Calculated properties

With r2SCAN, we obtain for 2H-SiC (space group P63mc) a hole mass (harmonic mean over directions) of 0.703 m_e. Experiment gives SiC (6H, P63mc) a hole mass of 1 m_e. Calculations on Sr2SnHfO6 (space group P4/mmm) with PBE yield a density of 6.725 g/cm³, a mean distance to the nearest neighbour of 2.226 Å, a lattice constant a of 4.135 Å, a lattice constant c of 8.211 Å and a mean distance from the Sn site to its 4 nearest neighbours of 2.056 Å. With r²SCAN+D3(BJ), we obtain for chalcopyrite MgSiN2 (space group I-42d) a volume of 10.4 Å³/atom. With PET-OMat-S (machine-learned potential), we obtain for tetragonal Ag3 Ni1 (space group P4/mmm) a lowest optical phonon at the zone centre (negative if imaginary) of 88.18 cm⁻¹. Calculations on trigonal Te (space group P3221) (+0.8% biaxial strain in the (0001) plane) with LDA yield a calculated smallest direct gap of 0.179 eV. In experiments on unstrained Te (P3121), the band gap is 0.33 eV. With EAM (force field), we obtain for D023 zirconium trialuminide (space group I4/mmm) ((001) in-plane biaxial strain of +2%, no out-of-plane cell relaxation) an energy relative to the unstrained cell of 5.685 meV/atom and a mean in-plane stress, positive in tension of 2.321 GPa. Calculations on trigonal Al1 In1 N2 (space group P3m1) (+1.5% axial strain along [0001] at fixed cross-section) with PBEsol (remark: doubtful) yield a static permittivity of 11.4. Calculations on alpha-Si3N4 (space group P31c) (-0.5% uniaxial strain along [11-20]) with PBEsol yield a volume of 10.5 Å³/atom. In experiments on unstrained Si3N4 (P31c), the volume is 10.49 Å³/atom (diffraction).